DFT results

At the SCAN level, wurtzite BP (under biaxial strain of -1% in the (0001) plane) shows a calculated band gap E_g of 1.10 eV. As measured, unstrained BP (zinc blende, F-43m) has a band gap of 2.0 eV.

According to TPSS, Ta3WC4 in C2/c, #15 has a calculated band gap E_g of 0.00 eV.

At the AM05 level, cubic SrHfO3 shows a calculated band gap E_g of 3.71 eV. Experimentally, SrHfO3 (Pm-3m) has a band gap of 6.1 eV (cubic perovskite).

At the DFT (r2SCAN) level, Hf2ZrTiO8 in P2, #3 shows a calculated band gap E_g of 3.38 eV.

According to DFT (r2SCAN), ThPd in Pnma, #62 (under biaxial strain of +1.5% in the (001) plane) has a calculated band gap E_g of 0.00 eV.

According to WC, a two-dimensional crystal of CuTe2Cl (biaxially strained in plane by +3.6%) has a calculated band gap E_g of 1.06 eV.

According to DFT (LDA), SnPN3 in Amm2 has a calculated band gap E_g of 1.06 eV.

According to HSE06@PBE, GaAlN2 in P3m1, #156 has a calculated band gap E_g of 4.11 eV.

At the hybrid DFT (HSE06) level, BeSc2P2Te in P-6m2, #187 (with the lattice vectors of BeSc2P2Se) shows a calculated band gap E_g of 0.79 eV.

According to PBE0@PBE, Sn4Se5S3 in Cm, #8 (Cm-ordered, unlike-pair fraction 50%) has a calculated band gap E_g of 1.91 eV.

According to r2SCAN+D3(BJ)-ATM, Ga2AlN3 in P3m1 (+2.4% uniaxial strain along [11-20]) has a calculated band gap E_g of 2.96 eV. In experiments on Ga2AlN3 (alloy, P63mc), the band gap is 4.09 eV (film, photoluminescence peak).

At the DFT-PBEsol level, FePd3Co3Al in P-4m2, #115 shows a calculated band gap E_g of 0.00 eV.

According to rev-vdW-DF2, Sn4S3Se4Te in P3m1 (+1.5% uniaxial strain along [0001]) has a calculated band gap E_g of 0.00 eV.

At the revPBE+SOC level, WPt in P4/mmm, #123 (under uniaxial strain of -1.5% in the [110] direction) shows a calculated band gap E_g of 0.00 eV.

At the GW (G0W0@LDA) level, Cs2ClBr in P4/mmm, #123 (under biaxial strain of +3.6% in the (001) plane) shows a calculated band gap E_g of 6.86 eV.

At the WC level, YCuOTe in Pmm2, #25 shows a calculated band gap E_g of 0.00 eV.